Simulation summary

According to BEEF-vdW, TaBi$_2$ in Pnma has a density of states within about 0.4 eV of the Fermi level of 0.736 states/eV per atom. According to vdW-DF2, tetragonal SrCdO₂ in P4/mmm has an elastic constant C13 of 53.69 GPa, an elastic constant C33 of 171.3 GPa, an elastic constant C44 of 50.31 GPa, a Poisson's ratio (Hill average) of 0.262, a longitudinal speed of sound in a polycrystal of 5.219 km/s and a transverse speed of sound in a polycrystal of 2.966 km/s. According to r2SCAN, Hf2PtSi2 in C2/m (on the lattice of Hf2NiSi2) has a calculated band gap of 0.00 eV. According to PET-MAD-S 1.6+D3(BJ) (machine-learned potential), LiIn$_2$AsS$_2$ in I-4m2 has a volume of 24.1 Å³/atom. According to PET-OMat-S (machine-learned potential), Li$_2$PbGeS$_3$Se in Cmm2 (Cm order with 44% unlike pairs) has a bulk modulus of 20 GPa. At the HSE06 level, CdPb$_7$Te$_8$ in R3m shows a calculated band gap of 0.77 eV. Experiment gives TiSi2 (Fddd) at ambient pressure a volume of 14.14 Å³/atom (diffraction). At the LDA level, C40 TiSi2 in P6222 (at 4.5 GPa) shows a volume of 13.2 Å³/atom. At the r2SCAN level, Ca2AuO2Cl in R-3m (-1% biaxial strain in the (0001) plane) shows a volume of 18.6 Å³/atom.